Computed values

Within PBEsol+DMFT, Ag2MnZrSe4 (Fmm2) is found to have a largest paramagnetic-state d-shell local moment at long times of 4.744 Bohr magnetons and a largest instantaneous d-shell magnetic moment of 4.772 Bohr magnetons. Within MACE-MPA-0 (machine-learned potential), In2Al2PSbAs2 (Pm) is found to have an E_f of -0.29 eV atom⁻¹. BaGe2Si2 (P-3m1) was studied in PBEsol, where its lowest zone-center optical phonon frequency (negative if imaginary) equals 94.81 1/cm, its phonon-limited basal-plane resistivity at 300 K equals 16.18 μΩ-cm, its c-axis electron-phonon resistivity at 300 K equals 32.00 μΩ-cm, its electron-phonon coupling strength λ equals 0.328 and its electronic mean free path ℓ at 300 K equals 12.06 nm. Within PBEsol, rock-salt columbium carbide (+1% (110) biaxial strain) is found to have a volume of 11.2 A^3/atom. In experiments on unstrained NbC (Fm-3m), the volume is 11.16 Å³/atom (diffraction). Within vdW-DF2, SrCa3S4 (P4/mmm) (+1.5% uniaxial strain along [110], other dimensions held) is found to have a theoretical Eg of 2.59 eV. Hf3NbCN2 (I4mm) was studied in optB88-vdW, where its DOS within ~0.2 eV of EF equals 0.371 states/eV per atom. Within PET-MAD-S 1.6 (machine-learned potential), ZnHfO3 (R-3) is found to have a K0 of 174 GPa. Within HSE06, BaRh2GaAs (I4mm) is found to have a K0 of 68 GPa.